First-principles data

Within AM05, PtBiSe (P213) is found to have an electronic density of states near the Fermi level (within about 0.4 eV) of 0.428 states/eV per atom. ScBr3 (Pm-3m) was studied in AM05, where its theoretical VBM–CBM gap equals 1.76 eV. Experiment gives ScBr3 (R-3) an optical gap of 3.5 eV (p to d band edge, approximate, optical absorption). Within GGA-PBEsol, niobium monoxide (Pm-3m, no. 221) is found to have a Hill-averaged Poisson ratio of 0.245, a longitudinal acoustic velocity (polycrystalline average) of 8.072 km/s, a polycrystalline transverse sound velocity of 4.689 km/s and a θ_D from elastic constants of 671.9 K. Experiment gives NbO (Pm-3m) a Debye temperature of 657 K (ordered defect NaCl, calorimetric, extrapolated to 0 K). ordered Hf0.75Zr0.25C (Pm-3m, no. 221) was studied in GGA-PBEsol, where its longitudinal acoustic velocity (polycrystalline average) equals 6.639 km/s, its polycrystalline transverse sound velocity equals 4.060 km/s and its θ_D from elastic constants equals 577.6 K. Within PBE+D3(BJ), δ-AuSn (P63/mmc) is found to have an average volume per atom of 23.1 Å³ per atom. As measured, it has a volume of 22.35 Å³/atom (diffraction). face-centered cubic palladium was studied in GGA-PBEsol, where its average volume per atom equals 14.5 Å³ per atom. When Pd (Fm-3m) is measured, the volume is 14.71 Å³/atom (diffraction). BeZn2S3 (P3m1, no. 156) was studied in LDA, where its enthalpy of formation equals -0.97 eV atom⁻¹. Within LDA, D022 vanadium trialuminide (I4/mmm, no. 139) (at 12 GPa) is found to have an average Fermi velocity of 2.268 10⁵ m/s. ordered InSb0.25As0.75 (P-43m, no. 215) was studied in GGA-PBEsol, where its mass density equals 5.608 g/cm3, its average nearest-neighbor distance equals 2.672 Å, its lattice parameter along the a axis equals 6.202 Å, its avg. distance from As to its 4 NNs equals 2.658 Å and its avg. distance from Sb to its 4 NNs equals 2.773 Å. rutile tin dioxide (-1.5% (001) biaxial strain) was studied in GGA-PBE, where its electron effective mass m* equals 0.17 m0. In experiments on unstrained SnO2 (P42/mnm), the electron mass is 0.3 m_e (density-of-states). Within GGA-PBEsol, L12 Ni3Ge (Pm-3m) (+2.4% uniaxial strain along [111]) is found to have an average volume per atom of 11.1 Å³ per atom. CsCl-type MgLa (uniaxially strained by +1% along [001]) was studied in GGA-PBEsol, where its mass density equals 4.529 g/cm3, its average nearest-neighbor distance equals 3.388 Å, its shortest La–neighbor distance in the first coordination shell equals 3.388 Å, its longest La bond length in the first coordination shell equals 3.388 Å and its average transverse strain equals -0.392 %.